Simulation summary

| Formula | Space group | Case | experiment | Functional | Remark | Result |
|---|---|---|---|---|---|---|
| tetragonal ordered Sr0.5Ca0.5CuO2 | P4/mmm, No. 123 | -3% (110) biaxial strain, out-of-plane dimension fixed | - | GGA-PBEsol | doubtful | E_strain 22.92 meV per atom |
| monoclinic ordered Mg0.125Zn0.875Te | Pm, No. 6 | +0.8% strain applied along the [100] axis | - | GGA-PBEsol | - | reciprocal of the direction-averaged inverse hole effective mass 0.235 m0; E_strain 0.306 meV per atom; uniaxial stress (+ tensile, − compressive) 0.467 GPa |
| cubic Co2Zr | Fd-3m, No. 227 | - | - | r²SCAN | - | softest optical mode frequency at q = 0 (negative if unstable) 114.0 1/cm |
| rhombohedral Hg2PI | R3m, No. 160 | +1.2% strain applied along the [11-20] axis | - | PBE+D3(BJ) | - | mean atomic volume 31.9 Å³ per atom |
| orthorhombic AgAlO2 (silver aluminum oxide) | Pna21, No. 33 | +1.2% (010) biaxial strain | - | WC | - | E_strain 1.420 meV per atom; average of the two in-plane principal stresses (tension taken as positive) 1.530 GPa |
| zinc-blende Si0.5Ge0.5 | - | - | - | GFN1-xTB (tight binding) | - | isotropic shear modulus μ (Hill approximation) 39.31 GPa; VRH Young's modulus 100.7 GPa; second-order elastic constant C11 114.7 GPa; second-order elastic constant C12 57.27 GPa; second-order elastic constant C44 48.54 GPa |
| rhombohedral AlCrZn3O6 | R3m, No. 160 | - | - | PBE+U | - | maximum atom-resolved spin moment 3.020 Bohr magnetons |
| tetragonal InAu | P4/mmm, No. 123 | +3% strain applied along the [001] axis | - | GGA-PBEsol | - | mean atomic volume 20.1 Å³ per atom |
| trigonal HgPb3S4 | P3m1, No. 156 | - | - | GGA-PBE | - | calculated minimum vertical band gap 0.952 eV |
| fluorite-type stannic oxide | Fm-3m, No. 225 | in the ZrO2 lattice | unstrained SnO2 (rutile, P42/mnm): highest zone-centre phonon = 776 cm⁻¹ (B2g Raman) | GGA-PBEsol | without LO-TO splitting | maximum zone-center phonon frequency (no LO-TO splitting) 527 1/cm |
| CsMgCl3 | R-3m | - | CsMgCl3 (P63/mmc): band gap = 8.5 eV | LDA | - | calculated band-gap energy 4.73 eV |
| monoclinic ordered Cd0.25Mg0.75O | Cm, No. 8 | - | - | SevenNet-0 (machine-learned potential) | without LO-TO splitting | maximum zone-center phonon frequency (no LO-TO splitting) 524 1/cm |